Calculated properties

ordered Ta0.2Nb0.8 (space group I4/mmm) by GGA-PBEsol => basal-plane ρλ 4.107 10⁻¹⁶ Ω m², out-of-plane (c-axis) ρλ product 4.631 10⁻¹⁶ Ω m², polycrystalline Poisson's ratio ν (Hill average) 0.406, longitudinal sound speed in the polycrystalline material 4.756 km/s, polycrystalline shear wave velocity 1.888 km/s, Debye temperature ΘD from the average sound velocity 245.1 K; vs experiment: Ta0.2Nb0.8 (alloy, Im-3m): Debye temperature = 257 K (calorimetric, low-temperature specific heat)
AlHfPd2 (space group P4/mmm), keeping the MgHfPd2 lattice by r2SCAN meta-GGA => basal-plane ρλ 9.595 10⁻¹⁶ Ω m², out-of-plane (c-axis) ρλ product 9.277 10⁻¹⁶ Ω m²
SrScIn (space group P4/nmm) by GGA-PBEsol => basal-plane ρλ 49.02 10⁻¹⁶ Ω m², out-of-plane (c-axis) ρλ product 66.82 10⁻¹⁶ Ω m², polycrystalline Poisson's ratio ν (Hill average) 0.289, longitudinal sound speed in the polycrystalline material 3.688 km/s, polycrystalline shear wave velocity 2.007 km/s, Debye temperature ΘD from the average sound velocity 212.1 K
NiAuAl2 (space group P3m1) by r2SCAN meta-GGA => basal-plane ρλ 10.39 10⁻¹⁶ Ω m², out-of-plane (c-axis) ρλ product 9.385 10⁻¹⁶ Ω m²